Computed values

Formula; Symmetry; Case; Method; Remark; Calculated band gap [eV]; experimental value
FeBr3; R-3, rhombohedral; -; rev-vdW-DF2; doubtful: the gap is so narrow that the bands may be crossed or inverted; 0.02; -
LaBi; -; (001) thin film, thickness ~10 Å, Y replacing the outermost La atoms; PW91; -; 0.00; -
WMoS2Se2; Cm, monoclinic; nanosheet, 1-layer; LDA; -; 1.66; WMoS2Se2 (alloy, P63/mmc): optical gap 1.74 eV (nanostructure, UV-Vis absorbance)
Ba2ZrTiO6; P4/mmm, tetragonal; -; r²SCAN0; -; 4.88; Ba2ZrTiO6 (alloy, Pm-3m): band gap 3.3 eV (diffuse reflectance)
Mg2ZnO3; -; (001) film, about 9 Å thick ({110} on the underlying cubic axes); LDA; -; 1.06; -
AlInB3N5; Cm; -; r2SCAN; -; 2.51; -
InAlNSb; P3m1, trigonal; (11-20) face, 3.9 Å thick layer; r2SCAN; -; 1.87; -
MoReS4; Pm, monoclinic; nanosheet, 3-layer slab; LDA; -; 0.00; -
tetradymite-type Sb2SeTe2; R-3m, rhombohedral; nanosheet, 3-layer slab; HSEsol; -; 0.41; bulk Sb2SeTe2 (R-3m): band gap 0.34 eV (296 K, optical transmission)
Na3AlGeSe; Ima2, orthorhombic; -; HSE06@PBE; -; 0.93; -
HfSSe; P3m1, trigonal; nanosheet, 1-layer; PBEsol; -; 0.78; -
Ca6AsNSb2; Fm-3m, cubic; -; HSE06+D3(BJ); -; 1.23; -
ScAl3N4; Pm-3m; -; HSE06; -; 3.43; -
TaMoS4; Pmmn; sheet, 1 layer; PBE; -; 0.00; -
ZnCd3S4; P-43m; -; HSE06@PBE; -; 2.28; -
In3AlGa2N6; Cm, monoclinic; -; PBE+D3(BJ); -; 0.66; -
Cd4SSe3; Cm, monoclinic; (010) face, 10.6 Å thick layer; HSE06; -; 2.42; -
Hg2STe; P3m1, trigonal; (11-20) face, 4.4 Å thick layer; PBEsol; -; 1.58; -
ZrO2; P4_2/nmc, tetragonal; -; PBE0; -; 6.49; band gap 5.8 eV (tetragonal)
Al4GeO8; C2/m, monoclinic; -; LAK; -; 5.02; -
GdPd3; Pm-3m; -; PBEsol; -; 0.00; -
InN; F-43m; (110) surface, 10.6 Å film; PBE; -; 0.43; bulk InN (zincblende, F-43m): band gap 0.61 eV (direct)
wurtzite GaAs; P6_3mc, hexagonal; -; HSE06+D4; -; 1.35; GaAs (sphalerite, F-43m): band gap 1.43 eV (at Γ)
MgZn3O4; P3m1, trigonal; -; HSE06@PBE; -; 3.09; Mg0.25Zn0.75O (alloy, wurtzite, P63mc): band gap 3.8 eV (film, 300 K, optical absorption)
SnGe3O8; P2, monoclinic; -; PBEsol; -; 1.62; -
CaInSb; R3m; -; SCAN; -; 0.00; -
La2GaAlO6; R-3, rhombohedral; (11-20) face, 8.1 Å thick layer; PBE+D3(BJ); -; 3.34; -
SiGe; Imm2, orthorhombic; -; HSE06@PBE; -; 1.05; Si0.5Ge0.5 (alloy, amorphous): optical gap 1.45 eV (film, hydrogenated a-Si,Ge:H, about 50 at.% Ge, glow discharge, Tauc plot)
Sb4SeTe5; C2/m, monoclinic; -; PBE+D3; -; 0.00; -
GeSiO4; C2; -; HSE06@PBE; -; 6.29; -
α-cristobalite SiO2; P41212; -; HSE06@PBE; -; 7.56; SiO2 (phase not stated): band gap 9.0 eV (300 K)
Si2C3; -; (001) film, about 8 Å thick; PBEsol; -; 0.00; -